Simulation summary

LAK gives TiTaO4 (No. 115) (remark: doubtful: it includes the strain energy of another functional's geometry) a ΔEf of -3.1 eV/atom.
DFT (PBEsol) gives LaZn2 (No. 191) (P = 1 GPa) an electronic density of states near the Fermi level (within about 0.2 eV) of 0.786 states/eV per atom and a mean magnitude of the group velocity on the Fermi surface of 4.223 10⁵ m/s.
DFT (PBEsol) gives B2 PdIn (uniaxially strained by -3% along [110], zero transverse strain) an avg. NN distance rNN of 2.753 Å, a shortest bond length from In to its first coordination sphere of 2.753 Å and a first-shell In bond distance (max.) of 2.809 Å.
DFT (PBEsol) gives WMo7 (No. 10) ([001]–[010] shear strain: +1.2%) an electronic density of states near the Fermi level (within about 0.2 eV) of 0.631 states/eV per atom, a ΔE vs. the undeformed cell of 0.756 meV/atom and a τ_shear of 1.388 GPa.
r2SCAN meta-GGA gives Heusler Co2MnGa (Fm-3m) a bulk modulus B0 of 186 GPa.
r2SCAN meta-GGA predicts that Ba2HgFeS4 (P4/mmm) has a DOS(EF) of 0.264 states/eV per atom, a degree of spin polarisation around EF of -79.10 % and a largest atomic spin magnetic moment of 2.927 μ_B.
DFT (PBEsol) predicts that SnSiO4 (No. 4) (cell parameters taken from GeSiO4) has an avg. NN distance rNN of 1.736 Å and an average nearest-neighbor distance at the 4-coordinate Sn site of 1.954 Å.
DFT (PBEsol) gives Au5Ag6Sb3 (No. 156) a cell volume per atom of 19 Å³ per atom.
rSCAN predicts that RhCo (No. 166) has an electronic density of states near the Fermi level (within about 0.4 eV) of 1.057 states/eV per atom, a degree of spin polarisation around EF of -55.13 % and a largest atomic spin magnetic moment of 2.180 μ_B.
r2SCAN meta-GGA predicts that CdS (P3m1) (+1.5% biaxial strain in the (0001) plane) has a computed smallest valence-to-conduction band gap at the same k-point of 1.446 eV. Experimentally, unstrained CdS (P63mc) has a band gap of 2.5 eV.
WC predicts that rocksalt ScN (uniaxially strained by +1.5% along [001], zero transverse strain) has an electronic density of states near the Fermi level (within about 0.2 eV) of 0.025 states/eV per atom, a ΔE vs. the undeformed cell of 3.078 meV/atom and a uniaxial stress (tension positive) of 5.811 GPa.
DFT (PBEsol) gives TiMo2SnS8 (No. 12) a lattice constant a of 11.45 Å, a b-axis length of 6.461 Å, a unit-cell parameter c of 7.375 Å, a volumetric mass density of 4.355 g/cm³, an avg. NN distance rNN of 2.414 Å and a β (conventional cell) of 120.7 °.